Crystal  Symmetry  lab value  Method  Theoretical direct band gap [eV]
keatite (SiO2)  P43212  SiO2 (P42/mnm): optical gap 8.75 eV (single crystal, 290 K, optical absorption threshold)  DFT-PBEsol  5.63